revPBE gives tetragonal B1 In1 Sb2 (space group P-4m2) (remark: doubtful: it includes the strain energy of another functional's geometry) an E_form of 0.36 eV per atom.
DFT (r2SCAN) predicts that tetragonal Ba1 Hf2 O6 Sn1 (space group P4/mmm) (remark: doubtful: it includes the strain energy of another functional's geometry) has an E_form of -3.18 eV per atom.
PW91 predicts that tetragonal Al1 N2 Sc1 (space group P4/mmm) has an E_form of -1.43 eV per atom.
DFT-PBEsol gives monoclinic copper(I) tetrathiophosphate (space group Pc) an E_form of -0.20 eV per atom.
MACE-MPA-0 (machine-learned potential) predicts that rhombohedral Cr2 Hf1 N7 Ti4 (space group R3m) has an E_form of -1.37 eV per atom.
rSCAN gives Ru7Si4 (space group P-6m2) an E_form of -0.19 eV per atom.
DFT (LDA) gives cubic Ca1 La1 Mo1 O6 Tl1 (space group F-43m) (remark: doubtful: it includes the strain energy of another functional's geometry) an E_form of -2.50 eV per atom.
In the lab, MgAg (Pm-3m) shows a formation enthalpy of -36.9 kJ/mol (at 273 K, by solution calorimetry). vdW-DF-C09 predicts that B2 MgAg has an E_form of -0.25 eV per atom.
DFT (r2SCAN) predicts that Pb2CGe (space group R3m) has an E_form of 0.40 eV per atom.
When CaCl2 (Pnnm) is measured, the formation enthalpy is -795.4 kJ/mol (quoted from a thermochemical compilation). PET-MAD-S 1.6 (machine-learned potential) predicts that orthorhombic calcium dichloride (space group Pnnm) has an E_form of -2.74 eV per atom.
DFT-PBEsol gives rhombohedral Co1 Te2 Zn1 (space group R3m) an E_form of -0.02 eV per atom.
MACE-MPA-0 (machine-learned potential) gives cubic Au1 Fe3 (space group Pm-3m) an E_form of 0.14 eV per atom.